First-principles data

r2SCAN predicts that the point defect H_i in AlReSi (P4/nmm) has a volume occupied by a single inserted H atom of 3.4 Å3 and a net cell magnetic moment change ΔM for one added H atom of 0.00 μB. r2SCAN predicts that La2O7Si2 (C2/m) has a volumetric mass density of 4.58 g/cm^3, an energy relative to competing phases of 62 meV/atom and a crystal binding energy relative to isolated atoms of 6.80 eV atom⁻¹. As measured, La2O7Si2 (monoclinic, P21/c) has a density of 4.85 g/cm³. r2SCAN gives CaGe4TeY4 (Pmmn) an incompressibility of 68 GPa. r2SCAN gives TiGeSi10N16 (Pm) a net magnetization of 0.0 μB per atom. r2SCAN gives BMn4Sb2 (I4/mcm) a formation enthalpy of -0.1 eV atom⁻¹. r2SCAN predicts that CsCuTe3Th (Cmcm) (elements: metals) (remark: another defect is cheaper) has a formation energy E_f of the most favorable swap defect between two different elements of 2.12 eV. HSE06 predicts that AcNbO4 (Pnma) has a formation enthalpy of -3.2 eV atom⁻¹. r2SCAN gives a (001)-oriented O4PbSc2 surface (Pnma) a surface formation energy of 0.7 J/m^2. r2SCAN predicts that Ga20HNb8Zn4 (Pmm2) (no spin) has a formation enthalpy of -0.3 eV atom⁻¹. r2SCAN gives MAB phase AlB2Mn2 (Cmmm) a largest atomic magnetic moment of 2.39 μB, a magnetization of 0.00 T, a magnitude of the spin polarisation P at the Fermi energy of 0.00 % and an energy change from FM to the most stable non-FM ordering of -126 meV per magnetic atom. In the lab, it shows an ordered moment of 0.71 μB (for Mn, 1.6 K, neutron powder diffraction). HSE06 gives normal spinel Mg2O4Ti a calculated band-gap energy of 6.4 eV. GW (G0W0@r2SCAN) predicts that AlAs3In2 (Cmc2_1) (start: r²SCAN) has a calculated band-gap energy of 1.4 eV. r2SCAN gives IrMg5Pt5Zn (Imm2) an incompressibility of 148 GPa. r2SCAN predicts that As6CsTe2Th3Y4 (R-3m) has a surface energy for the energetically favored orientation and termination of 0.38 J/m^2. r2SCAN+U predicts that GaLa2NiO6 (C2/m) has a largest atomic magnetic moment of 1.06 μB, a magnetization of 0.10 T and an energy change from FM to the most stable non-FM ordering of 10 meV per magnetic atom. HSE06 predicts that CdCm2Se4 (Fd-3m) has a calculated direct band gap of 1.26 eV and a bandgap calculated with spin–orbit coupling (SOC) of 1.04 eV. r2SCAN+rVV10 gives CdGe3Se4 (R-3m) a formation enthalpy of -0.3 eV atom⁻¹. r2SCAN gives a (110)-oriented La3Tl surface (Pm-3m) (remark: on (110), next to La) a r2SCAN E_act for surface dissociation of CH4 (gas-phase initial state) of 0.60 eV, an activation barrier E_a for CH4(ads) dissociation calculated with the r2SCAN functional of 0.80 eV, an E_TS(CH4 dissociation, r²SCAN) of 0.60 eV and a r2SCAN final-state (FS) energy of CH4 split into neighbouring adsorbates of -0.84 eV. r2SCAN predicts that Ca4Cu3Ga (Pm) has an incompressibility of 39 GPa. HSE06 predicts that O5V2 (Pnma) has a net magnetization of 0.0 μB per atom. BEEF-vdW predicts that Ca3Pd2RhSr3 (P-62m) has a formation enthalpy of -0.5 eV atom⁻¹. r2SCAN predicts that Ti4CuAu3 (Pmma) has a formation enthalpy of -0.4 eV atom⁻¹. r2SCAN gives As2Co2Ge4Pt (P2_1/c) a mean atomic volume of 16 Å3/atom. HSE06 gives Li2Mg3SnP4 (I-42m) a calculated direct band gap of 2.30 eV and a bandgap calculated with spin–orbit coupling (SOC) of 2.28 eV.